Computed values

| Formula | Symmetry | Method | Remark | Result | lab value |
|---|---|---|---|---|---|
| gadolinium orthoaluminate perovskite | Pnma | vdW-DF3-opt2 | - | bulk modulus B0 194 GPa | bulk modulus 191 GPa (orthorhombic perovskite, single crystal, single-crystal XRD) |
| tetragonal dimanganese antimonide | P4/nmm | rVV10 | - | atomic volume 17 Å³/atom | volume 18.17 Å³/atom (diffraction) |
| inyoite (CaB3O3(OH)5·4H2O) | - | DFT (r2SCAN) | - | cohesive energy per atom 4.55 eV per atom | - |
| chalcopyrite CuGaTe2 | I-42d | HSEsol | - | theoretical smallest direct band-gap energy Eg,dir 1.40 eV | band gap 1.23 eV (chalcopyrite) |
| delta-yttrium(II) hydride | - | PBE+D3 | - | lattice parameter along the a axis 5.152 Å | a = 5.195 Å (cubic) |
| tetragonal thorium oxide telluride (ThOTe) | P4/nmm | BLYP | it relaxed far from the starting structure | theoretical smallest direct band-gap energy Eg,dir 1.07 eV | optical gap 1.45 eV (at an unstated temperature, by optical absorption, on a single crystal) |
| antifluorite dimagnesium germanide | - | HSEsol | - | atomic volume 21 Å³/atom | - |
| fluorite cadmium difluoride | - | revPBE+D3 | of the electrons alone, at long wavelengths | RI 1.68; birefringence Δn 0.000 | refractive index 1.56 (at 589 nm, 298 K) |
| orthorhombic zinc selenite (ZnSeO3) | Pbca | BEEF-vdW | - | lattice parameter along the a axis 6.486 Å; cell parameter along the b axis 12.028 Å; c lattice constant 7.518 Å | a = 6.225, b = 11.976, c = 7.188 Å (diffraction, on the paper's own axes) |
| monoclinic TlAsSe2 | P21/c | BEEF-vdW | it relaxed far from the starting structure | E_form -0.3 eV per atom | - |
| orthorhombic lithium copper vanadate | - | revPBE+D3 | in its own antiferromagnetic order | net spin moment 0.0 μ_B/atom | saturation moment per atom 0.1643 μB (single crystal, in a saturating field, along c, 1.3 K, pulsed-field magnetisation) |
| delta-MoN | P63mc | PBE0 | - | spin magnetic moment μS on the molybdenum atom 0.00 μB | - |
| BaTm2ZnO5 | Pnma | DFT (PBEsol) | of the electrons alone, at long wavelengths | RI 2.14; birefringence Δn 0.0207 | - |
| A15 triniobium germanide | - | vdW-DF2 | - | lattice parameter along the a axis 5.275 Å | a = 5.168 Å (cubic, X-ray diffraction) |
| bismuthinite (Bi2S3) | Pnma | r2SCAN, Reuss's bound, as under hydrostatic pressure | - | bulk modulus B0 24 GPa | bulk modulus 38.9 GPa (powder, pressure-volume equation of state) |
| lanthanum orthoferrite (LaFeO3) | - | DFT (r2SCAN) | - | atomic volume 12 Å³/atom | volume 12.10 Å³/atom (50 K, diffraction) |
| rock-salt silver monobromide | Fm-3m | r2SCANh | - | atomic volume 24 Å³/atom | volume 24.07 Å³/atom (diffraction) |
| rock-salt KCl | Fm-3m | DFT (r2SCAN) | - | electronic part of the relative permittivity (εel) 2.25 | electronic permittivity 2.19 |
| rock-salt titanium(III) nitride | - | revTPSS | - | shear modulus (isotropic average) 197 GPa; polycrystalline Young's modulus E 483 GPa; aggregate Poisson's ratio 0.224; c11 635 GPa; c12 121 GPa; c13 121 GPa | shear modulus 210 GPa (polycrystal, 298 K), Young's modulus 440 GPa, Poisson's ratio 0.22, C11 625 GPa (cubic), C12 165 GPa (cubic) |
| wurtz-stannite CdLi2GeS4 | - | MS2 | - | atomic volume 21 Å³/atom | volume 21.10 Å³/atom (296 K, diffraction) |
| chalcopyrite CuGaSe2 | I-42d | DFT (PBEsol) | - | atomic volume 21 Å³/atom | volume 21.76 Å³/atom (293 K, diffraction) |
| orthorhombic CdCeCsSe3 | Cmcm | revTPSS | - | E_form -1.4 eV per atom | - |
| AlB2-type CrB2 | P6/mmm | hybrid DFT (HSE06) | - | net spin moment 0.8 μ_B/atom | - |
| Nd4InSbS9 | P43212 | AM05 | - | lattice parameter along the a axis 10.077 Å; c lattice constant 27.745 Å | a = 10.072, c = 27.829 Å (293 K, diffraction) |